Calculated properties

crystal; space group; case; experiment; functional; remark; result
BaSrHf2O6; Imm2; -; -; r²SCAN0; -; computed band gap 6.49 eV
ordered NiGe0.25Si0.75; Pm; neutral Si antisite on the Ge site (SiGe), 32 atoms/cell; -; r²SCAN+rVV10; -; electronic density of states near the Fermi level (within about 0.4 eV) 0.285 states/eV per atom
orthorhombic BaSi2; -; -; formation enthalpy = -140 kJ/mol (powder, Knudsen effusion vapour pressures); SevenNet-0 (machine-learned potential); -; formation enthalpy -0.39 eV atom⁻¹
La2AlGaO6; R-3; -; -; r²SCAN; doubtful: it includes the strain energy of another functional's geometry; formation enthalpy -3.35 eV atom⁻¹
ordered In0.5Ga1.5O3; R3; -; -; SCAN; doubtful: it includes the strain energy of another functional's geometry; energy of mixing ΔE_mix (reference states: In2O3 and Ga2O3, both in space group R-3c) 23.45 meV atom⁻¹
Ga4Al4P3As5; Pm; Ge atom occupying a P lattice site (GeP) (next to 2 Al and 2 Ga), on 1 of 6 sublattice sites; -; PBEsol; -; substitution energy E_sub 1.65 eV
ordered W0.5Mo0.5Se2; Pmmn; ultrathin sheet, number of layers: 1; -; PET-MAD-S 1.6+D3(BJ) (machine-learned potential); -; formation enthalpy -0.60 eV atom⁻¹
ilmenite CdSnO3(11-20) surface; -; film thickness 11.0 Å; -; PET-OMat-S+D3(BJ) (machine-learned potential); -; specific surface energy 1.35 J/m^2